Benchmark for zavaritskite (BiOF) (P4/nmm)

### Volume
| source | value | notes |
|---|---|---|
| experiment | 14.57 Å³/atom | diffraction |
| experiment | 14.66 Å³/atom | diffraction |
| PBEsol+U | 15.09 Å³/atom | calculated |
| HSE | 14.53 Å³/atom | calculated |
| optB86b-vdW | 14.61 Å³/atom | calculated |
| rev-vdW-DF2 | 14.67 Å³/atom | calculated |
| GGA-PBEsol | 14.34 Å³/atom | calculated |
| AFQMC on the volume (with the RPA's size correction) | 14.33 Å³/atom | calculated |
| vdW-DF-cx | 14.45 Å³/atom | calculated |
| r2SCAN+rVV10 | 14.29 Å³/atom | calculated |
| r²SCAN | 14.51 Å³/atom | calculated |
| r2SCAN+D4 | 14.37 Å³/atom | calculated |
| PET-OMat-S (machine-learned potential) | 15.6 Å³/atom | calculated |
| SevenNet-l3i5+D3(BJ) (machine-learned potential) | 14.58 Å³/atom | calculated |
| GGA-PBE | 15.02 Å³/atom | calculated |
| DFT-LDA | 14.13 Å³/atom | calculated |

### Density
| source | value | notes |
|---|---|---|
| experiment | 9.1 g/cm³ | E0_1 type |
| experiment | 9.21 g/cm³ | zavaritskite, from X-ray cell |
| experiment | 9 g/cm³ | zavaritskite, synthetic |
| HSE | 9.29 g/cm³ | calculated |
| optB86b-vdW | 9.25 g/cm³ | calculated |
| rev-vdW-DF2 | 9.2 g/cm³ | calculated |
| r2SCAN+D4 | 9.4 g/cm³ | calculated |
| GGA-PBE | 8.99 g/cm³ | calculated |
| GGA-PBEsol | 8.949 g/cm³ | calculated |
| r2SCAN+rVV10 | 9.45 g/cm³ | calculated |
| r²SCAN | 9.31 g/cm³ | calculated |
| vdW-DF-cx | 9.34 g/cm³ | calculated |

### Lattice constant a
| source | value | notes |
|---|---|---|
| experiment | 3.75 Å | PbFCl type |
| experiment | 3.756 Å | diffraction |
| experiment | 3.748 Å | diffraction |
| experiment | 3.747 Å | tetragonal, E0_1 type |
| GGA-PBEsol | 3.97 Å | calculated |
| r²SCAN | 3.746 Å | calculated |

### Band gap
| source | value | notes |
|---|---|---|
| experiment | 3.6 eV | direct |
| experiment | 3.4 eV | - |
| experiment | 3.67 eV | optical gap, from a Tauc plot for an indirect gap, at an unstated temperature, by diffuse reflectance, on a powder |
| PBEsol+SOC | 2.21 eV | calculated |
| G0W0 with spin-orbit coupling | 4.54 eV | calculated |
| GW (G0W0 from r2SCAN) | 4.98 eV | calculated |
| DFT-LDA | 2.96 eV | calculated |
| GGA-PBE | 3.16 eV | calculated |
| r2SCAN+D4 | 3.79 eV | calculated |
| an optimally tuned hybrid with spin-orbit coupling | 4.41 eV | calculated |
| DD-r2SCANH with spin-orbit coupling | 4.90 eV | calculated |
| HSE | 4.51 eV | calculated |
| GGA-PBEsol | 3.15 eV | calculated |
| rev-vdW-DF2 | 3.19 eV | calculated |
| r²SCAN | 3.74 eV | calculated |
| vdW-DF-cx | 3.24 eV | calculated |
| mBJ | 4.75 eV | calculated |

### Lattice constant c
| source | value | notes |
|---|---|---|
| experiment | 6.23 Å | zavaritskite |
| experiment | 6.22 Å | PbFCl type |
| experiment | 6.234 Å | diffraction |
| experiment | 6.224 Å | PbFCl type |
| r²SCAN | 6.207 Å | calculated |
| GGA-PBEsol | 5.744 Å | calculated |